crystal, symmetry, lab value, functional, cell volume per atom [Å3/atom]
SrCd3O4, Cmmm, -, DFT-r2SCAN, 13.9
TiCu3Al2, P6_3/mmc, -, DFT-r2SCAN, 13.5
Pr2Ni2Cd, P4/mbm, volume 21.60 Å³/atom (diffraction), DFT-r2SCAN, 21.8
TlAc3O6, Cmc2_1, -, DFT-r2SCAN, 18.4
Ca3La3Pt4, Amm2, -, DFT-r2SCAN, 26.1
Ta2Mo2C3, C2/m, -, DFT-r2SCAN, 11.9
rutile SnO2, P42/mnm, volume 11.92 Å³/atom (diffraction), DFT-r2SCAN, 12.1
Tb2OSeF2, P6_3/m, -, DFT-r2SCAN, 16.1
Ca3SnSe4, P4/mmm, -, DFT-r2SCAN, 26.5
CaCe(AsO4)2, I-4m2, -, r2SCAN+rVV10, 13.4
AgCdGaTe3, Cm, -, DFT-HSE06, 32.4
lanthanum orthoantimonate, P2_1/c, -, DFT-r2SCAN, 13.8
Ba2ZnAs2, Ibam, "volume 30.14 Å³/atom (200 K, diffraction)", r2SCAN+rVV10, 30.2
LiYSiO4, P21/c, -, DFT-r2SCAN, 11.9
Er3AsS2, P-3m1, -, DFT-r2SCAN, 21.3
SrCa4O5, C2/m, -, DFT-HSE06, 14.5
Pt2Ge, I4/mmm, -, DFT-r2SCAN, 16.6
Mn3AlC, Pm-3m, -, DFT-r2SCAN, 12.4
microcline KAlSi3O8, -, -, DFT-r2SCAN, 14.0
Cu4ZrTe4, I-42m, -, DFT-r2SCAN, 24.9
NaAlF4, Cmcm, "volume 11.86 Å³/atom (293 K, diffraction)", DFT-r2SCAN, 11.8
HfZr2N, C222_1, -, DFT-r2SCAN, 18.0
BiCdO2Br, I4mm, -, r2SCAN+D4, 18.9
Ba2Sn3S8, C2/m, -, r2SCAN+rVV10, 27.4